Simulation summary

Task: estimate the HISS result for CsCl-type NdCd (remark: doubtful: the run may have ended in a false, metastable or unconverged electronic or spin state).
Answer: magnetic moment per atom 2.09 μB/atom

Task: estimate the HISS result for AlB2-type CrB₂ in #191.
Answer: magnetic moment per atom 0.76 μB/atom

Task: estimate the HSE06 hybrid DFT result for a 2D sheet of CrSCl (two monolayers in the same orientation, chlorine above chromium).
Answer: magnetic moment per atom 1.00 μB/atom

Q: What does r2SCAN meta-GGA give for Ta₂WFe in #123?
A: The magnetic moment per atom is 0.25 μB/atom.

Task: estimate the optB88-vdW result for ZrTiMn2Co2Ga2 in P-4m2 (1 + 1 superlattice).
Answer: magnetic moment per atom 0.24 μB/atom

Task: estimate the TM result for CoRuNiAl in P4/mmm (2 + 2 superlattice).
Answer: magnetic moment per atom 0.43 μB/atom

Task: estimate the DFT (PBEsol) result for GdScCu4 in Pmna (2 + 2 superlattice).
Answer: magnetic moment per atom 1.21 μB/atom

Task: estimate the vdW-DF-cx result for post-perovskite CaIrO₃.
Answer: magnetic moment per atom 0.10 μB/atom
Experimentally, it has a saturation moment per atom of 0.008 μB (polycrystal, 5 K, SQUID magnetometry).